When cubic CoPtAs [F-43m] is calculated with rSCAN, the magnetization M is 0.3 μB/atom.
When trigonal W2SSeTe2 [P3m1] is calculated with rev-vdW-DF2, the formation energy from the elements is -0.4 eV per atom.
Experiment gives C44H34N2O6 (P-1) a = 4.746, b = 12.72, c = 13.562 Å (single crystal, 150 K, single-crystal X-ray diffraction, on the paper's own axes). When triclinic C44H34N2O6 [P-1] is calculated with rVV10, the lattice parameter along the a axis is 4.572 angstrom, the unit-cell parameter b is 12.80 angstrom, the cell parameter along the c axis is 13.77 angstrom, the volumetric mass density is 1.469 g/cc and the mean nearest-neighbor separation is 1.178 angstrom.
When MnFe2SiGe [Pmma] is calculated with HSE06 hybrid DFT, the electronic density of states near the Fermi level (within about 0.4 eV) is 0.364 states/eV per atom, the spin polarisation near the Fermi level is -32.43 % and the maximum atom-resolved spin moment is 3.776 Bohr magnetons.
We ran SevenNet-l3i5 (machine-learned potential) on trigonal Cd2Hg2SeTe3 [P3m1] and found that its second-order elastic constant C44 is 10.39 GPa, its polycrystalline Poisson's ratio ν (Hill average) is 0.354, its longitudinal acoustic velocity (polycrystalline average) is 2.801 km/s, its polycrystalline transverse sound velocity is 1.333 km/s and its elastic Debye temperature θD is 136.2 K.
We ran r2SCAN meta-GGA on CoPtO3 [Cmmm] and found that its formation energy from the elements is -0.9 eV per atom.
We ran MACE-MPA-0 (machine-learned potential) on ScHfNO2 [I212121] and found that its formation energy from the elements is -2.8 eV per atom.
We ran BLYP on orthorhombic Al2STe2 [Imm2] and found that its wavenumber of the lowest-lying optical phonon at the Brillouin zone centre (negative if imaginary) is 73.27 1/cm.
In experiments on unstrained NbSe2 (2H, P63/mmc), the band gap is 0 eV (a metal, no gap). We ran optB88-vdW on 2H-NbSe2 [P63/mmc] (+4.5% uniaxial strain along [1-100], other dimensions held) and found that its theoretical band gap is 0.0 eV.
We ran r2SCAN+D3(BJ) on triclinic C7H7Cl2CuN7 [P-1] (external pressure of 1.5 GPa) (remark: without LO-TO splitting) and found that its maximum zone-center phonon frequency (no LO-TO splitting) is 3192 1/cm.
We ran DFT (PBEsol) on trigonal Mn2Rh3Sb [P-3m1] ((0001) biaxial strain, ε = +1.5%) and found that its theoretical band gap is 0.0 eV.
When tetragonal Cd2GeTe4 [I-42m] is calculated with MACE-MPA-0 (machine-learned potential), the wavenumber of the lowest-lying optical phonon at the Brillouin zone centre (negative if imaginary) is 38.89 1/cm.
We ran HSE06 hybrid DFT on Pb7Se3Te4 [R-3m] (R-3m order with 14% unlike pairs) (remark: doubtful: it includes the strain energy of another functional's geometry) and found that its energy relative to the R3m ordering is -0.100 meV atom⁻¹.
When orthorhombic Y4SiGeS2 [Cmmm] is calculated with PET-OMat-S (machine-learned potential), the wavenumber of the lowest-lying optical phonon at the Brillouin zone centre (negative if imaginary) is 99.90 1/cm.
When orthorhombic TiSnO4 [P212121] (same cell size and shape as TiVO4) is calculated with HSE06 hybrid DFT, the theoretical band gap is 4.7 eV.
When hexagonal Y3MnAl3SiGe [P-6] (AFM, alternating (10-10) planes) is calculated with HSE06 hybrid DFT (remark: doubtful: it includes the strain energy of another functional's geometry), the ΔE vs. FM start is -3.76 meV per Mn atom.
We ran r2SCAN+rVV10 on hexagonal ScNi5 [P6/mmm] ([1-100], [11-20] shear strain component = +2.25%) and found that its magnetization M is 0.3 μB/atom.
We ran DFT (PBEsol) on orthorhombic Sr4AuZn3 [Pmm2] ((001) biaxial strain, ε = -3%) (remark: doubtful) and found that its E(ε) − E(0) is 6.684 meV atom⁻¹.
We ran r2SCAN meta-GGA on tetragonal Ta3Cr2Rh [P4/mmm] (same cell size and shape as Ta3Mo2Rh) and found that its mean nearest-neighbor separation is 2.739 angstrom and its mean Cr-site bond distance (CN = 14) is 2.944 angstrom.
When monoclinic Sr2Cu2Cr2TeS5 [Pm] is calculated with DFT (PBEsol), the volume is 20 Å³/atom.
When tetragonal NbRu3 [I4/mmm] ([001] axis strained uniaxially by -3.6%) is calculated with r2SCAN+rVV10, the volume is 14 Å³/atom.
We ran HSE06 hybrid DFT on orthorhombic Cd4MgHgBe2Te8 [Imm2] ([001], [010] shear strain component = +2.4%) and found that its mean nearest-neighbor separation is 2.635 angstrom, its minimum first-shell distance around Te is 2.474 angstrom and its longest Te bond length in the first coordination shell is 2.876 angstrom.
When ScMn2In4 [I4/mmm] is calculated with DFT (PBEsol), the wavenumber of the lowest-lying optical phonon at the Brillouin zone centre (negative if imaginary) is 56.75 1/cm.
When rhombohedral ZnRhF6 [R-3] is calculated with mTASK, the maximum atom-resolved spin moment is 0.845 Bohr magnetons.